DFT results

[GGA-PBEsol] FeNiAs4 (R-3m), Ge substituting for As (4-fold site), 1 in 16: lattice parameter a = 4.087 angstrom, lattice constant c = 19.35 angstrom, mean dopant–neighbour distance over the 4 closest atoms = 2.478 angstrom, ΔV/V (per-atom volumes) = -0.406 %
[PBE+D3(BJ)] orthorhombic SrH4O3 (Pmc21, orthorhombic), substitutional barium on the strontium site (BaSr), 1 in 4: lattice parameter a = 3.743 angstrom, lattice constant b = 6.180 angstrom, lattice constant c = 6.693 angstrom, mean dopant–neighbour distance over the 20 closest atoms = 3.022 angstrom, ΔV/V (per-atom volumes) = 3.684 %
[GGA-PBEsol] SrSi2 (P4332), Ge substituting for Si, 1 in 16: lattice parameter a = 6.502 angstrom, mean dopant–neighbour distance over the 3 closest atoms = 2.444 angstrom, ΔV/V (per-atom volumes) = 0.608 %
[r²SCAN] tetragonal Sc2InN3 (I4/mmm, tetragonal): lattice parameter a = 3.223 angstrom, lattice constant c = 13.75 angstrom
[GGA-PBEsol] rhombohedral lithium nitrate (LiNO3) (R-3c, rhombohedral), substitutional manganese on the lithium site (MnLi), 1 in 8: lattice parameter a = 4.691 angstrom, lattice constant c = 15.01 angstrom, mean dopant–neighbour distance over the 6 closest atoms = 2.129 angstrom, ΔV/V (per-atom volumes) = 0.948 %
[PBE+D3(BJ)] 3R-molybdenum diselenide, substitutional arsenic on the selenium site (AsSe) (site 1 of 2), under -0.75% of biaxial strain in the (0001) plane, 1 in 24: lattice parameter a = 3.259 angstrom, lattice constant c = 18.72 angstrom, mean dopant–neighbour distance over the 3 closest atoms = 2.535 angstrom, ΔV/V (per-atom volumes) = -1.851 %
[GGA-PBE] rhombohedral MgZnO2 (R3m, rhombohedral): lattice parameter a = 3.268 angstrom, lattice constant c = 31.91 angstrom, mass density = 4.108 g cm⁻³, ⟨d_NN⟩ = 1.995 angstrom, shortest interatomic contact = 1.986 angstrom
[GGA-PBE] trigonal GeSi2 (P3m1, trigonal), substitutional aluminum on the germanium site (AlGe) (site 2 of 2), 1 in 8: lattice parameter a = 3.927 angstrom, lattice constant c = 9.664 angstrom, mean dopant–neighbour distance over the 4 closest atoms = 2.439 angstrom, ΔV/V (per-atom volumes) = 0.568 %
[GGA-PBEsol] trigonal InGaSb2 (P3m1, trigonal): lattice parameter a = 4.455 angstrom, lattice constant c = 7.356 angstrom
[GGA-PBE] monoclinic SnSiO4 (P2, monoclinic): lattice parameter a = 5.230 angstrom, lattice constant b = 5.806 angstrom, lattice constant c = 9.795 angstrom
[DFT-LDA] trigonal cesium hexafluorozirconate (Cs2ZrF6) (P-3m1, trigonal): lattice parameter a = 6.187 angstrom, lattice constant c = 4.767 angstrom, mass density = 4.949 g cm⁻³, ⟨d_NN⟩ = 2.204 angstrom, shortest interatomic contact = 1.988 angstrom [experimental value: a = 6.41, c = 5.01 Å (diffraction)]
[GGA-PBEsol] hexagonal calcium digermanide (CaGe2) (P63mc, hexagonal): lattice parameter a = 3.988 angstrom, lattice constant c = 10.07 angstrom
[r²SCAN] orthorhombic GeSi5 (Cmc21, orthorhombic), substitutional phosphorus on the silicon site (PSi) (site 1 of 5), 1 in 30: lattice parameter a = 3.895 angstrom, lattice constant b = 10.69 angstrom, lattice constant c = 12.65 angstrom, mean dopant–neighbour distance over the 4 closest atoms = 2.358 angstrom, ΔV/V (per-atom volumes) = -0.369 %
[GGA-PBE] tetragonal MoSiC2 (P-4m2, tetragonal), under +1% of biaxial strain in the (001) plane (on the ordered crystal's own axes): lattice parameter a = 3.172 angstrom, lattice constant c = 4.768 angstrom
[GGA-PBE] C15 NbCr2 (Fd-3m): lattice parameter a = 6.946 angstrom [experimental value: a = 6.99 Å]
[GGA-PBE] CaF2-type nickel disilicide, substitutional zinc on the nickel site (ZnNi), 12.5% Zn: lattice parameter a = 5.507 angstrom, mean dopant–neighbour distance over the 8 closest atoms = 2.476 angstrom, ΔV/V (per-atom volumes) = 3.573 %
[GGA-PBEsol] monoclinic TiNb2Mo4 (Cm, monoclinic): lattice parameter a = 4.514 angstrom, lattice constant b = 3.168 angstrom, lattice constant c = 15.80 angstrom
[r²SCAN] monoclinic Ge3C (C2/m, monoclinic), substitutional antimony on the germanium site (SbGe) (4-fold site), 16.7% Sb: lattice parameter a = 7.886 angstrom, lattice constant b = 7.376 angstrom, lattice constant c = 6.239 angstrom, average distance from the dopant site to its nearest neighbor = 2.226 angstrom, ΔV/V (per-atom volumes) = 8.464 %
[r²SCAN] tetragonal MgNi2O4 (I41/a, tetragonal): lattice parameter a = 5.851 angstrom, lattice constant c = 8.068 angstrom, mass density = 4.947 g cm⁻³, ⟨d_NN⟩ = 1.889 angstrom, mean separation ⟨d⟩ between magnesium and its 4 closest neighbors = 1.961 angstrom
[GGA-PBEsol] InSbTeSe2, two-dimensional crystal: lattice parameter a = 4.074 angstrom, lattice constant b = 7.028 angstrom, ⟨d_NN⟩ = 2.785 angstrom, height difference Δz between the highest and lowest atoms = 6.805 angstrom, mean separation ⟨d⟩ between tellurium and its 3 closest neighbors = 3.082 angstrom, mean separation ⟨d⟩ between selenium and its 3 closest neighbors = 2.728 angstrom
[GGA-PBEsol] cubic LuNiZnIn (F-43m, cubic), substitutional gallium on the zinc site (GaZn), 1 in 8: lattice parameter a = 6.468 angstrom, mean dopant–neighbour distance over the 8 closest atoms = 2.820 angstrom, ΔV/V (per-atom volumes) = 0.274 %
[r2SCAN+D3(BJ)] CdI2-type magnesium dichloride: lattice parameter a = 3.607 angstrom, lattice constant c = 5.796 angstrom, mass density = 2.421 g cm⁻³, ⟨d_NN⟩ = 2.490 angstrom, mean separation ⟨d⟩ between chlorine and its 3 closest neighbors = 2.490 angstrom [experimental value: a = 3.641, c = 5.927 Å (diffraction); MgCl2 (rhombohedral, R-3m): density 2.32 g/cm³]
[GGA-PBE] infinite-layer SrFeO2, substitutional phosphorus on the oxygen site (PO), 6.25% P: lattice parameter a = 3.979 angstrom, lattice constant c = 3.582 angstrom, mean dopant–neighbour distance over the 2 closest atoms = 2.128 angstrom, ΔV/V (per-atom volumes) = 4.788 %
[GGA-PBEsol] trigonal AuCuSn2 (P3m1, trigonal): lattice parameter a = 4.229 angstrom, lattice constant c = 15.74 angstrom
[GGA-PBE] sodium niobium oxide (NaNbO3), slab cut parallel to the (10-11) plane, about 9 Å thick: lattice parameter a = 5.384 angstrom, lattice constant b = 6.138 angstrom, ⟨d_NN⟩ = 1.966 angstrom, height difference Δz between the highest and lowest atoms = 8.459 angstrom
[GGA-PBE] orthorhombic HInO2 (Pmn21, orthorhombic), substitutional fluorine on the oxygen site (FO) (4-fold site), 1 in 16: lattice parameter a = 3.374 angstrom, lattice constant b = 4.690 angstrom, lattice constant c = 5.423 angstrom, ΔV/V (per-atom volumes) = 2.927 %
[PBE+D3(BJ)] rhombohedral WSTe (R3m, rhombohedral), substitutional arsenic on the sulfur site (AsS), 1 in 12: lattice parameter a = 3.344 angstrom, lattice constant c = 19.07 angstrom, mean dopant–neighbour distance over the 3 closest atoms = 2.548 angstrom, ΔV/V (per-atom volumes) = -0.203 %
[r2SCAN+D3(BJ)] trigonal Mo2SSe3 (P-3m1, trigonal), substitutional tin on the molybdenum site (SnMo) (next to 3 S and 3 Se), 1 in 12: lattice parameter a = 3.310 angstrom, lattice constant c = 25.59 angstrom, mean dopant–neighbour distance over the 6 closest atoms = 2.639 angstrom, ΔV/V (per-atom volumes) = 2.264 %
[PBE+D3(BJ)] WMo3STe7 (Pm), As substituting for S, 1 in 4: lattice parameter a = 6.303 angstrom, lattice constant b = 3.418 angstrom, lattice constant c = 13.26 angstrom, mean dopant–neighbour distance over the 3 closest atoms = 2.542 angstrom, ΔV/V (per-atom volumes) = -0.414 %
[PBE+D3(BJ)] W4SSe7 (P3m1): lattice parameter a = 3.264 angstrom, lattice constant c = 25.41 angstrom
[DFT-LDA] rhombohedral CuGaGe2O6 (R3, rhombohedral): lattice parameter a = 4.967 angstrom, lattice constant c = 13.15 angstrom
[GGA-PBEsol] Hf4Co7Ge6 (Im-3m): lattice parameter a = 7.738 angstrom